How well do first-principles methods describe Cs2ZnGe3Te8 (P212121)?

Band gap
- calculated, DFT-PBEsol: 0.36 eV
- calculated, r2SCAN+D3: 0.76 eV
- calculated, vdW-DF-cx: 0.35 eV
- calculated, BEEF-vdW: 0.54 eV
- calculated, HSE06 with spin-orbit coupling, on the r2SCAN+rVV10 structure: 1.01 eV
- calculated, revPBE+D3: 0.38 eV
- calculated, optB88-vdW: 0.36 eV
- calculated, G0W0 from r2SCAN, on the r2SCAN+rVV10 structure: 1.40 eV
- calculated, r2SCAN+rVV10, corrected for spin-orbit coupling: 0.66 eV
- calculated, r2SCAN, corrected for spin-orbit coupling: 0.76 eV
- calculated, DFT-PBE: 0.49 eV
- calculated, DFT-HSE06: 1.33 eV
- calculated, DFT (LDA): 0.30 eV
- calculated, DFT-r2SCAN: 0.78 eV
- measured: 1.07 eV (orthorhombic)

Volume
- calculated, LAK: 40.21 Å³/atom
- calculated, vdW-DF3-opt2: 35.55 Å³/atom
- calculated, optB88-vdW: 36.7 Å³/atom
- calculated, PBE0: 39.39 Å³/atom
- calculated, DFT-PBEsol: 34.84 Å³/atom
- calculated, DFT (LDA): 33.18 Å³/atom
- calculated, r2SCAN+rVV10: 36.12 Å³/atom
- calculated, DFT-HSE06: 39.54 Å³/atom
- calculated, PBE+D3: 35.11 Å³/atom
- calculated, DFT-r2SCAN: 38.25 Å³/atom
- calculated, DFT-PBE: 39.81 Å³/atom
- calculated, r2SCAN+D3: 36.41 Å³/atom
- calculated, HSEsol: 35.85 Å³/atom
- calculated, revPBE+D3: 34.58 Å³/atom
- measured: 35.86 Å³/atom (293 K, diffraction)